DFT results

We ran PBEsol on orthorhombic Ba₃SnO₄ (Pmm2, orthorhombic) (remark: doubtful) and found that its εs is 37.
We ran SevenNet-l3i5+D3(BJ) (machine-learned potential) on trigonal Bi₄As₂S₃ (P3̄m1, trigonal) and found that its formation energy is -0.2 eV atom⁻¹.
When tetragonal SrSnSe₂ (P4/mmm, tetragonal) is calculated with r2SCAN, the volume per atom is 29 Å^3/atom.
When tetragonal UNi₅Si₃ (P4/mmm, tetragonal) is calculated with PET-OMat-S (machine-learned potential), the volume per atom is 13 Å^3/atom.
When monoclinic Sn₂HfF₈ (C2/m, monoclinic) (+1.5% biaxial strain parallel to (001)) is calculated with rev-vdW-DF2, the a is 10.37 angstrom, the cell length b is 7.736 angstrom, the volumetric mass density is 4.999 g cm⁻³, the average nearest-neighbor distance is 2.074 angstrom, the shortest Hf–neighbor distance in the first coordination shell is 1.995 angstrom and the maximum first-shell bond length around hafnium is 2.017 angstrom.
We ran LDA on monoclinic Sr₂AgAuO₄ (C2/m, monoclinic) and found that its volume per atom is 15 Å^3/atom.
We ran PBEsol on tetragonal Pb₅S₂SeTe₂ (I4mm, tetragonal) (at p = 2 GPa) (remark: doubtful: the gap is so narrow that the bands may be crossed or inverted) and found that its calculated band gap is 0.1 eV.
We ran AM05 on rhombohedral InGa₆Sb₅As₂ (R3m, rhombohedral) and found that its DOS near EF (about ±0.4 eV) is 0.049 states/eV per atom.
When tetragonal MgCdCo₂Ni₂In₂ (P4̄m2, tetragonal) (at p = 6 GPa) is calculated with MS-PBEl, the DOS near EF (about ±0.2 eV) is 0.475 states/eV per atom, the spin polarization near the Fermi level is -17.18 % and the highest spin magnetic moment among all atomic sites is 1.349 μ_B.
When SrMg2AlGe (I4mm) is calculated with PBEsol, the calculated band gap is 0.0 eV.
When trigonal Ti₃Re₈Al (P3m1, trigonal) is calculated with MACE-MPA-0 (machine-learned potential), the elastic stiffness coefficient c44 is 59.27 GPa, the Poisson's ratio (Voigt–Reuss–Hill average) is 0.369, the polycrystalline P-wave velocity is 5.251 km/s, the transverse sound velocity vt of the polycrystalline aggregate is 2.392 km/s and the Debye temperature derived from elastic moduli is 316.5 K.
When rhombohedral CuInSn₂O₆ (R3, rhombohedral) is calculated with TM, the DOS near EF (about ±0.2 eV) is 0.735 states/eV per atom.
When tetragonal Pb₂ZrO₂Se₂ (I4/mmm, tetragonal) ([110] axis strained uniaxially by +3%) is calculated with r2SCAN+SOC, the electron effective mass is 0.32 mₑ.
When triclinic C₁₂H₄F₄I₂O₂ (P1̄, triclinic) is calculated with PET-MAD-S 1.6+D3(BJ) (machine-learned potential), the G_Hill is 3.87 GPa, the Hill Young's modulus EH is 10.28 GPa and the Poisson's ratio (Voigt–Reuss–Hill average) is 0.327.
When Ag2O (Imma) is calculated with SevenNet-l3i5 (machine-learned potential), the volume per atom is 17 Å^3/atom. In the lab, Ag2O (Pn-3m) shows a volume of 17.98 Å³/atom (diffraction).
We ran PBEsol on β′-TiCu₄ (+4.5% biaxial strain parallel to (001)) and found that its DOS near EF (about ±0.2 eV) is 0.436 states/eV per atom, its energy relative to the unstrained structure is 10.85 meV atom⁻¹ and its mean in-plane normal stress in the tension-positive convention is 2.762 GPa.
When CsY2TlTe4 (P-6m2) (-1.2% biaxial strain in the (0001) plane) is calculated with HSE06, the calculated band gap is 1.7 eV.
When orthorhombic C₆H₁₁NO₂ (Pna2₁, orthorhombic) (at p = 8 GPa) is calculated with HSE06+D3 (remark: doubtful), the hole conductivity effective mass (directional harmonic mean) is 1.523 mₑ.
When tetragonal lanthanum chromate(V) (I4₁/a, tetragonal) (↑↓↑↓ spin stacking of (001) planes) is calculated with r2SCAN, the magnetization M is 0.0 μB per atom.
We ran SevenNet-l3i5 (machine-learned potential) on monoclinic Ta₂Ni₇ (C2/m, monoclinic) and found that its G_Hill is 71.67 GPa, its Hill Young's modulus EH is 194.1 GPa, its Poisson's ratio (Voigt–Reuss–Hill average) is 0.354, its polycrystalline P-wave velocity is 5.175 km/s, its transverse sound velocity vt of the polycrystalline aggregate is 2.459 km/s and its Debye temperature derived from elastic moduli is 359.5 K.
We ran AM05+SOC on hexagonal MnPd₃ (P6₃/mmc, hexagonal) and found that its magnetization M is 1.2 μB per atom.
When triclinic C₁₄H₁₂F₁₂I₂N₂ (P1̄, triclinic) is calculated with PET-MAD-S 1.6+D3(BJ) (machine-learned potential) (remark: without LO-TO splitting), the ω_max(Γ) is 3102 cm⁻¹.
We ran PBEsol on orthorhombic Ba₃ZrTi₂O₉ (Pmm2, orthorhombic) and found that its electron effective mass is 0.71 mₑ.
We ran rVV10 on triclinic C₁₈H₄Cl₄As₄S₄ (P1̄, triclinic) (at p = 2 GPa) and found that its volume per atom is 14 Å^3/atom.